Within DFT (r2SCAN), Zr5Bi3As (P63/mcm) is found to have a volume of 23 Å³ per atom.
NaCu2S2 (Pnnm) was studied in r2SCAN+rVV10, where its volume equals 18 Å³ per atom.
Cs2NaAlAs2 (Ibam) was studied in r2SCAN+rVV10, where its volume equals 30 Å³ per atom.
Within DFT (r2SCAN), Ir1 K1 O8 S2 (C2/m) is found to have a volume of 14 Å³ per atom.
Ca2 Cu2 Ga1 (Immm) was studied in DFT (r2SCAN), where its volume equals 20 Å³ per atom.
Within r2SCAN+rVV10, Sb3 Si1 Zr2 (P4/nmm) is found to have a volume of 22 Å³ per atom.
BaCd2Pb2 (I4/mmm) was studied in r2SCAN+rVV10, where its volume equals 31 Å³ per atom.
Ba2 Ge3 Te1 (P21/m) was studied in DFT (PBEsol), where its volume equals 36 Å³ per atom.
Br6 Ca1 Cd1 Mg1 (P312) was studied in r2SCAN+rVV10, where its volume equals 29 Å³ per atom.
Within DFT (r2SCAN), Be3 O4 Ra1 (P-62c) is found to have a volume of 11 Å³ per atom.
Ge2 H1 N1 Y2 (R3m) was studied in DFT (r2SCAN), where its volume equals 18 Å³ per atom.
As measured, In1 Na1 S2 (R-3m) has a volume of 20.76 Å³/atom (diffraction). In1 Na1 S2 (R-3m) was studied in HSE06+D3, where its volume equals 20 Å³ per atom.